First-principles data

formula & space group & case & method & remark & result & measured \\
\hline
Rb3AgI4 & Cmmm & - & DFT (PBEsol) & - & lowest zone-center optical phonon frequency (negative if imaginary) -46.21 1/cm; average ε$_∞$ 3.432; polarization-averaged long-wavelength refractive index 1.852 & - \\
Sc$_2$NbVO$_7$ & Cm, No. 8 & - & HISS & - & electron band mass 1.28 mₑ & - \\
YAlO$_3$ & Imma, No. 74 & - & DFT (PBEsol) & - & lowest zone-center optical phonon frequency (negative if imaginary) 116.6 1/cm; average ε$_∞$ 4.266; polarization-averaged long-wavelength refractive index 2.065 & YAlO3 (Pnma): refractive index 1.95; YAlO3 (orthorhombic distorted perovskite (Pbnm), Pnma): electronic permittivity 3.625 (single crystal, along b, 300 K, spectroscopic ellipsometry) \\
CoPdAg$_2$In & P3m1, No. 156 & +1.6% (0001) biaxial strain & DFT (r2SCAN) & without LO-TO splitting & highest-frequency Γ mode without LO–TO splitting 199 1/cm & - \\
Co$_3$Si & P6$_3$/mmc, No. 194 & +3% (10-10) biaxial strain & TM & - & density of states within about 0.2 eV of the Fermi energy 1.052 states/eV per atom; strain energy E$_s$ 28.97 meV/atom; average in-plane stress (tensile positive) 14.46 GPa & - \\
V$_2$AgCu & P4mm, No. 99 & - & SOGGA11 & - & in-plane ρ$_0$ × λ (⊥ c) 7.112 10⁻¹⁶ Ω m²; ρλ figure of merit for c-axis transport 12.25 10⁻¹⁶ Ω m² & - \\
Sc3SeS & P2/m & on the lattice of In3SeS & DFT (PBEsol) & - & density of states within about 0.2 eV of the Fermi energy 0.907 states/eV per atom & - \\
CdZn$_3$Se$_4$ & P-4m2, No. 115 & - & B3LYP & - & calculated band gap 2.3 eV & CdZn3Se4 (alloy, F-43m): band gap 2.46 eV (film, 15 K, photoluminescence) \\